Computed values

WMoO6 (space group P4mm, no. 99) by PET-OMAD-S (machine-learned potential) -> volume 13.9 Å³ per atom
PtNi (space group Pm-3m, no. 221) by PBEsol -> volume 12.7 Å³ per atom
VWN2 (space group Imm2), -3% uniaxial strain along [100] by r2SCAN -> volume 9.3 Å³ per atom
RuPd2Co3Si3 (space group Amm2) by PBEsol -> volume 12.1 Å³ per atom
TiPbO2S (space group P4/mmm, no. 123) by PBE -> volume 15.7 Å³ per atom
AlGaSb2 (space group P3m1, no. 156) by PBEsol+D3(BJ) -> volume 27.9 Å³ per atom
Zn3Pb2P2O2 (space group I4/mmm, no. 139), -3.6% uniaxial deformation along [100] by PBE+D3(BJ) -> volume 16.3 Å³ per atom
ilmenite-type zinc tin trioxide by PET-MAD-S 1.6 (machine-learned potential) -> volume 11.4 Å³ per atom
Tl2CO (space group P3m1, no. 156) by SevenNet-l3i5 (machine-learned potential) -> volume 18.9 Å³ per atom
Zn2Hg2CdS5 (space group Imm2, no. 44), -0.75% biaxial strain parallel to (010) by r2SCAN -> volume 22.9 Å³ per atom
InGa4Sb5 (space group I-4m2) by PET-OMat-S (machine-learned potential) -> volume 31.3 Å³ per atom
Ni3PtSi4 (space group Cmc2_1, no. 36), -0.8% uniaxial deformation along [010] by PBE -> volume 13.0 Å³ per atom
VN (space group Fm-3m) by PBEsol -> volume 8.4 Å³ per atom [experimental value: volume 8.82 Å³/atom (293 K, diffraction)]
CoLiF4 (space group P2_1/c, no. 14), +2% uniaxial deformation along [010] by SevenNet-l3i5 (machine-learned potential) -> volume 11.4 Å³ per atom [experimental value: unstrained CoLiF4 (P21/c): volume 10.65 Å³/atom (diffraction)]
Sn3Ge3Si2 (space group P3m1, no. 156), pressure: 6 GPa by LDA -> volume 23.0 Å³ per atom
trigonal elemental selenium (space group P3_221, no. 154) by r2SCAN+rVV10 (remark: doubtful: it relaxed to a cell whose proportions differ from the given one's by over 8%) -> volume 26.8 Å³ per atom [experimental value: volume 27.26 Å³/atom (diffraction)]
ZrHf3O8 (space group P-4m2, no. 115), +3% biaxial strain parallel to (110) by PET-OMAD-S (machine-learned potential) -> volume 11.4 Å³ per atom
AlGa2In2P5 (space group C2, no. 5), Imm2 ordering by PBEsol (remark: doubtful: it relaxed to a cell whose proportions differ from the given one's by over 8%) -> volume 22.2 Å³ per atom
NiPt2Fe (space group P4/mmm, no. 123) by EAM (force field) -> volume 12.7 Å³ per atom
cubic zinc monosulfide by CHGNet 0.3.0 (machine-learned potential) -> volume 20.2 Å³ per atom [experimental value: volume 19.78 Å³/atom (diffraction)]
Pb2SSe (space group Amm2, no. 38) by r2SCAN+rVV10 -> volume 27.2 Å³ per atom
Pd3TaTi2Ge3 (space group Amm2, no. 38), +3% biaxial strain parallel to (100) by r2SCAN -> volume 16.0 Å³ per atom
GeSnSi4N8 (space group P1, no. 1), -1.2% uniaxial deformation along [100] by PBEsol -> volume 10.6 Å³ per atom
Co2CS (space group Pmn2_1, no. 31), -1% biaxial strain parallel to (010) by PBE -> volume 11.0 Å³ per atom